DFT results

[LDA (VWN)] tetragonal Sc₂TiCu in P4/mmm, tetragonal, -0.5% uniaxial strain along [001]: mean density of states in a window of roughly ±0.2 eV centred on E_F = 1.180 states/eV per atom, average band velocity magnitude at E_F = 2.389 10⁵ m/s
[GGA-PBEsol] orthorhombic PtCuPTe₂ in Cmc2₁, orthorhombic: mean density of states in a window of roughly ±0.2 eV centred on E_F = 0.235 states/eV per atom
[PET-OMAD-S (machine-learned potential)] hexagonal Sn₂GeSi in P6̄m2, hexagonal: G_VRH = 26.65 GPa, VRH-averaged elastic modulus E = 68.47 GPa, C11 = 91.19 GPa, C12 = 37.44 GPa, C13 = 29.05 GPa, C33 = 103.1 GPa
[GGA-PBEsol] SrWF6 in Fm-3m, started as Fm-3m: volume per atom = 21 Å^3/atom
[GGA-PBEsol] orthorhombic Y₂S₃ (yttrium sulfide) in Fddd, orthorhombic, +2% biaxial strain in the (001) plane, other dimensions held: conduction-band effective mass = 0.47 m0
[MS2] orthorhombic Cd₃SnS₂Se₂ in Pmm2, orthorhombic: mean density of states in a window of roughly ±0.2 eV centred on E_F = 0.118 states/eV per atom
[HSE06] FeCoSi in Pnma, at 2.5 GPa: computed E_gap = 0.0 eV
[PET-MAD-S 1.6 (machine-learned potential)] tetragonal In₄B₂Sb₃As₃ in P4̄m2, tetragonal: lowest zone-center optical phonon frequency (negative if imaginary) = 29.14 cm^-1
[r²SCAN] tetragonal W₃MoCu₂Al₁₀ in P4/mmm, tetragonal, +0.5% biaxial strain in the (001) plane: unit-cell edge length a = 5.340 Å, c lattice constant = 8.181 Å, mass per unit volume = 7.435 g/cm3, avg. NN distance r_NN = 2.669 Å, d_min(Cu–first shell) = 2.670 Å, longest Cu bond length in the first coordination shell = 2.717 Å
[r²SCAN] trigonal TiMoNbO₆ in P3̄1c, trigonal (remark: not the ground state): net magnetization = 0.3 μB per atom
[DD-RSH-CAM] tetragonal Al₄As₃Sb in P4̄m2, tetragonal: computed E_g (direct) = 1.672 eV
[evGW0@r²SCAN] MgPbSnSe3 in P3m1: computed E_g (direct) = 0.716 eV
[GGA-PBEsol] rhombohedral NaYPo₂ in R3̄m, rhombohedral: C33 = 39.69 GPa, C44 = 16.61 GPa, Poisson's ratio (Voigt–Reuss–Hill average) = 0.258, polycrystalline longitudinal elastic wave velocity v_l = 2.769 km/s, v_t (polycrystal) = 1.582 km/s, Debye temperature from elastic constants = 163.4 K
[CAM-B3LYP] orthorhombic Hg₂SnSiP₄ in Ama2, orthorhombic (remark: doubtful: it includes the strain energy of another functional's geometry): total energy with respect to the I4̄-ordered phase = 61.65 meV per atom
[PBEsol+DMFT] tetragonal Nb₂Mn₃Al in P4/mmm, tetragonal, on the lattice of V2Mn3Al: maximum dynamically screened moment of a d shell in the paramagnetic state = 1.072 μB, highest instantaneous on-site magnetic moment of the d electrons = 2.213 μB, effective mass enhancement = 1.962
[r²SCAN] LiLa2FeO6 in R-3 (remark: not the ground state): highest spin magnetic moment among all atomic sites = 2.461 μB
[optB88-vdW] monoclinic La₂FeAlO₆ in C2/m, monoclinic: net magnetization = 0.5 μB per atom
[BLYP] LaYNi2Ge4 in Amm2, +1.5% biaxial strain in the (001) plane, other dimensions held: computed E_gap = 0.0 eV
[GGA-PBEsol] monoclinic Ag₂HgSnS₃Se in Pc, monoclinic: optical reflectance for 589 nm light = 26.62 %, refractive index n (λ = 589 nm) = 2.786, k at 589 nm = 0.924, refractive index n (λ = 193 nm) = 1.944, k at 193 nm = 1.759
[r²SCAN+D3(BJ)] C28H16S2 in P21/c, at 4.5 GPa: volume per atom = 8 Å^3/atom; vs expt.: C28H16S2 (P21/c) at ambient pressure: volume 10.14 Å³/atom (113 K, diffraction)
[GGA-PBEsol] orthorhombic Ir₂Co₃PtAl₂ in Pmmm, orthorhombic, -1% biaxial strain in the (001) plane: computed E_gap = 0.0 eV
[HSE06] tetragonal Cs₂HfClBr₅ in I4mm, tetragonal: computed E_g (direct) = 4.511 eV
[HISS] hexagonal V₅Ge in P6̄2m, hexagonal, on the lattice of Ti5Ge: mean density of states in a window of roughly ±0.2 eV centred on E_F = 0.917 states/eV per atom
[r²SCAN] orthorhombic Sc₃In₂N₅ in Immm, orthorhombic: lowest zone-center optical phonon frequency (negative if imaginary) = 112.1 cm^-1
[GW (G₀W₀@r²SCAN)] triclinic C₄H₄Br₂ in P1̄, triclinic, on the lattice of C4H4I2: computed E_gap = 5.7 eV
[PBEsol+DMFT] tetragonal Rh₆CoCuGa₈ in I4/mmm, tetragonal: maximum dynamically screened moment of a d shell in the paramagnetic state = 0.438 μB, highest instantaneous on-site magnetic moment of the d electrons = 1.415 μB, effective mass enhancement = 1.321
[PET-OMat-S (machine-learned potential)] orthorhombic Pd₅Al₃ in Cmmm, orthorhombic: bulk modulus B = 156 GPa
[HSE12s] Pb4CdSnS6 in P2/m (remark: doubtful: the gap is so narrow that the bands may be inverted): hole effective mass (harmonic mean over directions) = 0.084 m0
[GGA-PBEsol] orthorhombic BaNb₂O₆ (barium metaniobate) in Pmma, orthorhombic, +2.4% biaxial strain in the (001) plane, other dimensions held (remark: doubtful): hole effective mass (harmonic mean over directions) = 2.916 m0
[WC] lacunar spinel Nb₄GaS₈, at 4 GPa: mean density of states in a window of roughly ±0.4 eV centred on E_F = 0.485 states/eV per atom
[WC] cubic RbKMnF₆ in F4̄3m, cubic, spins up-up-down-down: net magnetization = 0.0 μB per atom
[PET-MAD-S 1.6 (machine-learned potential)] Ga3B2As4Sb in Cm: volume per atom = 20 Å^3/atom